Computed values

Calculations on CuGa2AsSe2 (I-4m2) with DFT-LDA (remark: without LO-TO splitting) yield a maximum zone-center phonon frequency (no LO-TO splitting) of 277 1/cm.

Calculations on Au₂CdGeSe₂Te₂ (Fmm2, #42) with DFT (PBEsol) (remark: without LO-TO splitting) yield a maximum zone-center phonon frequency (no LO-TO splitting) of 221 1/cm.

With hybrid DFT (HSE06), we obtain for BeGaAlTe₄ (I-4, #82) ((001)-plane biaxial strain: +1.6%, cell clamped out of plane) (remark: without LO-TO splitting) a maximum zone-center phonon frequency (no LO-TO splitting) of 440 1/cm.

Calculations on Be₂PN₃ (Cmc2₁, #36) (at 10 GPa) with DFT (PBEsol) (remark: without LO-TO splitting) yield a maximum zone-center phonon frequency (no LO-TO splitting) of 1052 1/cm.

With DFT (PBEsol), we obtain for CaBeZnTe3 (P3m1) (remark: without LO-TO splitting) a maximum zone-center phonon frequency (no LO-TO splitting) of 448 1/cm.

Calculations on alpha-NaFeO2-type SrHfN₂ with DFT (r2SCAN) (remark: without LO-TO splitting) yield a maximum zone-center phonon frequency (no LO-TO splitting) of 619 1/cm.

Measurements on MnTe (F-43m) find a highest zone-centre phonon of 190 cm⁻¹ (film, 17 K, Raman scattering). With DFT (PBEsol), we obtain for zinc-blende MnTe (remark: without LO-TO splitting) a maximum zone-center phonon frequency (no LO-TO splitting) of 187 1/cm.

Calculations on Cu2SiS2Te (Imm2) (at 4 GPa) with DFT (r2SCAN) (remark: without LO-TO splitting) yield a maximum zone-center phonon frequency (no LO-TO splitting) of 544 1/cm.

Calculations on B19 TiAu (Pmma, #51) ((100)-plane biaxial strain: -3%, cell clamped out of plane) with DFT (PBEsol) (remark: without LO-TO splitting) yield a maximum zone-center phonon frequency (no LO-TO splitting) of 271 1/cm.

Calculations on H₃F₂ (P1, #1) with r2SCAN+D3(BJ) (remark: without LO-TO splitting) yield a maximum zone-center phonon frequency (no LO-TO splitting) of 4389 1/cm.

Calculations on Tl₂NaInF₆ (I4/m, #87) with SevenNet-l3i5 (machine-learned potential) (remark: without LO-TO splitting) yield a maximum zone-center phonon frequency (no LO-TO splitting) of 464 1/cm.

Calculations on GdScO₂ (R-3m, #166) (at 8 GPa) with DFT (PBEsol) (remark: without LO-TO splitting) yield a maximum zone-center phonon frequency (no LO-TO splitting) of 661 1/cm.

With DFT (r2SCAN), we obtain for Cd₇Se₅Te₂ (R-3m, #166) (remark: without LO-TO splitting) a maximum zone-center phonon frequency (no LO-TO splitting) of 165 1/cm.

Calculations on Ca₂PtIn (P4/mmm, #123) with hybrid DFT (HSE06) (remark: doubtful: it relaxed to a cell whose proportions differ from the given one's by over 8%; without LO-TO splitting) yield a maximum zone-center phonon frequency (no LO-TO splitting) of 210 1/cm.

Calculations on K₃Sc₃Se₂STe₃ (Cm, #8) (-0.8% [100] uniaxial strain) with DFT (PBEsol) (remark: without LO-TO splitting) yield a maximum zone-center phonon frequency (no LO-TO splitting) of 273 1/cm.

Calculations on NaSrZnBi (F-43m) with vdW-DF2 (remark: without LO-TO splitting) yield a maximum zone-center phonon frequency (no LO-TO splitting) of 111 1/cm.

Calculations on Heusler MnCo₂Sn (-3% [110] uniaxial strain) with SevenNet-l3i5 (machine-learned potential) (remark: without LO-TO splitting) yield a maximum zone-center phonon frequency (no LO-TO splitting) of 219 1/cm.

As measured, PtS2 (P-3m1) has a highest zone-centre phonon of 343 cm⁻¹ (film, Raman). With HSE06+D3, we obtain for 1T-PtS₂ ((10-10)-plane biaxial strain: +3%, cell clamped out of plane) (remark: without LO-TO splitting) a maximum zone-center phonon frequency (no LO-TO splitting) of 346 1/cm.

With DFT (r2SCAN), we obtain for SnB₂TiO₆ (R-3, #148) (remark: without LO-TO splitting) a maximum zone-center phonon frequency (no LO-TO splitting) of 1223 1/cm.

Calculations on Ag2ZnSnS4 (I-42m) with DFT (r2SCAN) (remark: without LO-TO splitting) yield a maximum zone-center phonon frequency (no LO-TO splitting) of 338 1/cm.

With DFT (PBEsol), we obtain for TiPt₆Pd (P4/mmm, #123) (-2% isotropic strain within the (001) plane) (remark: without LO-TO splitting) a maximum zone-center phonon frequency (no LO-TO splitting) of 220 1/cm.

Calculations on L11 PtCu ((11-20)-plane biaxial strain: +4.5%, cell clamped out of plane) with MEAM (force field) (remark: without LO-TO splitting) yield a maximum zone-center phonon frequency (no LO-TO splitting) of 112 1/cm.

With DFT (r2SCAN), we obtain for Cd5SnS4Te2 (P3m1) (remark: without LO-TO splitting) a maximum zone-center phonon frequency (no LO-TO splitting) of 281 1/cm.

With MACE-MPA-0 (machine-learned potential), we obtain for NiCu₂Sn₂ (P-6m2, #187) (shear strain of +3.6% between the [1-100] and [0001] directions) (remark: without LO-TO splitting) a maximum zone-center phonon frequency (no LO-TO splitting) of 221 1/cm.

Calculations on In₂PAs (P2₁/m, #11) with GFN1-xTB (tight binding) (remark: without LO-TO splitting) yield a maximum zone-center phonon frequency (no LO-TO splitting) of 368 1/cm.

With DFT (PBEsol), we obtain for TlPbGaF6 (P3) (remark: without LO-TO splitting) a maximum zone-center phonon frequency (no LO-TO splitting) of 499 1/cm.

With hybrid DFT (HSE06), we obtain for TiV₃C₂P₂ (P3m1, #156) (remark: without LO-TO splitting) a maximum zone-center phonon frequency (no LO-TO splitting) of 660 1/cm.

With DFT (r2SCAN), we obtain for Na₃VO₄ (I-42m, #121) (remark: without LO-TO splitting) a maximum zone-center phonon frequency (no LO-TO splitting) of 837 1/cm.

With DFT (PBEsol), we obtain for Ca₂CdO₃ (P-3m1, #164) (remark: without LO-TO splitting) a maximum zone-center phonon frequency (no LO-TO splitting) of 490 1/cm.

Calculations on NH4At (Imm2) with N12 (remark: without LO-TO splitting) yield a maximum zone-center phonon frequency (no LO-TO splitting) of 3381 1/cm.

Calculations on FeB-type TiSi (Pnma) (+1% biaxial strain in the (001) plane, other dimensions held) with DFT (PBEsol) (remark: without LO-TO splitting) yield a maximum zone-center phonon frequency (no LO-TO splitting) of 447 1/cm.

Calculations on AlB₄N₅ (I-4m2, #119) with DFT (PBEsol) (remark: without LO-TO splitting) yield a maximum zone-center phonon frequency (no LO-TO splitting) of 1189 1/cm.